optB86b-vdW predicts that Hf1 O6 Pb1 Zn2 in R3, No. 146 has a conduction-band effective mass of 0.27 m0.

r2SCAN meta-GGA gives TlBr (thallium monobromide) in F-43m, No. 216 (keeping the TlCl lattice) a conduction-band effective mass of 0.62 m0. When unstrained TlBr (cubic, Pm-3m) is measured, the electron mass is 0.5 m_e (polaron).

r2SCAN meta-GGA predicts that O8 Rh1 Sr4 Ta1 in C2/m, No. 12 (remark: doubtful) has a conduction-band effective mass of 0.38 m0.

PBE+D3(BJ) predicts that ZnSiN2 (zinc silicon nitride) in R3m, No. 160 (at 15 GPa) has a conduction-band effective mass of 0.44 m0.

revPBE gives ordered PbHf0.5Ti0.5O3 in P4/mmm, No. 123 (remark: doubtful) a conduction-band effective mass of 0.80 m0.

PBE+D3(BJ) predicts that Ga6AlInP8 in Pm (-0.8% uniaxial strain along [010]) has a conduction-band effective mass of 0.12 m0.

DFT (PBEsol) predicts that Ga1 N3 Sc1 Y1 in Imm2, No. 44 has a conduction-band effective mass of 0.34 m0.

r2SCAN+D3(BJ) gives ordered Ga0.75Al0.25Te0.125Se0.875 in P3m1, No. 156 (under biaxial strain of -1% in the (10-10) plane) a conduction-band effective mass of 0.45 m0.

PBE+D3(BJ) predicts that As1 Cl1 I2 Sb2 in Pmc2_1, No. 26 has a conduction-band effective mass of 0.45 m0.

r2SCAN meta-GGA predicts that ordered AlP0.5Sb0.5 in P3m1, No. 156 has a conduction-band effective mass of 0.18 m0.

GLLB-SC gives Zr3Si3N8 in Pm (remark: doubtful) a conduction-band effective mass of 1.43 m0.

DFT-LDA gives AlIn2Ga3N6 in Cm a conduction-band effective mass of 0.15 m0.

DFT (PBEsol) gives Ga4 In1 N6 Y1 in Cm, No. 8 a conduction-band effective mass of 0.14 m0.

DFT (PBEsol) predicts that Cs2NiO2 in I4/mmm (-2.4% biaxial strain in the (001) plane, other dimensions held) has a conduction-band effective mass of 3.63 m0.

DFT (PBEsol) predicts that H4 In1 Rb1 in I-4m2, No. 119 has a conduction-band effective mass of 0.39 m0.

WC gives ordered Cd0.75Zn0.25Se in P3m1, No. 156 ([11-20], [1-100] shear strain component = +3%) a conduction-band effective mass of 0.07 m0.

GFN1-xTB (tight binding) predicts that 2H-tungsten(IV) selenide (under biaxial strain of -1% in the (0001) plane) has a conduction-band effective mass of 0.51 m0.

DFT-LDA predicts that half-Heusler TiPtSn in F-43m, No. 216 has a conduction-band effective mass of 0.55 m0.

DFT (PBEsol) gives ordered ScIn0.5Ga0.5O3 in R3, No. 146 a conduction-band effective mass of 0.42 m0.

PBE+D3 predicts that Ge2 N4 Si1 in R3m, No. 160 (under biaxial strain of -0.75% in the (0001) plane) has a conduction-band effective mass of 0.37 m0.

revPBE gives SnSiO4 in F-43m a conduction-band effective mass of 0.45 m0.

r2SCAN+rVV10 gives Mg3SSeTe in P3m1 (-1% uniaxial strain along [11-20]) a conduction-band effective mass of 0.23 m0.

PBEsol+U predicts that ordered MgHf0.5Ti0.5O3 in P4/mmm, No. 123 has a conduction-band effective mass of 0.27 m0.

optB88-vdW gives Ge2ZrHfO6 in Pmm2 a conduction-band effective mass of 0.53 m0.

DFT (PBEsol) gives ordered Ga0.4Al0.6P0.8As0.2 in R3m, No. 160 a conduction-band effective mass of 0.33 m0.

DFT (PBEsol) predicts that Al2 Ba1 Hf1 O6 in Imm2, No. 44 has a conduction-band effective mass of 1.26 m0.

DFT (PBEsol) predicts that cubic strontium titanium trioxide has a conduction-band effective mass of 0.54 m0. When SrTiO3 (Pm-3m) is measured, the electron mass is 1.8 mₑ (roughly, a density-of-states mass, at light doping, below 9 K, from the electronic specific heat, on Nb-doped single crystals).

DFT (PBEsol) gives CdGa2O4 (cadmium gallium oxide) in R3m, No. 160 ([1-100], [0001] shear strain component = +4.5%) a conduction-band effective mass of 0.21 m0.

DFT (PBE) predicts that an isolated sheet of ordered WSe1.5S0.5 (biaxial strain ε_∥ = +0.5%) has a conduction-band effective mass of 0.34 m0.

DFT-LDA gives Al1 As1 In2 P2 in P3m1, No. 156 a conduction-band effective mass of 0.06 m0.

WC predicts that ordered Hg0.5Mg0.5Se0.5Te0.5 in R3m, No. 160 (remark: doubtful: the gap is so narrow that the bands may be inverted) has a conduction-band effective mass of 0.03 m0.

r2SCAN meta-GGA predicts that Na2CO3 (disodium carbonate) in C2/m, No. 12 has a conduction-band effective mass of 0.61 m0.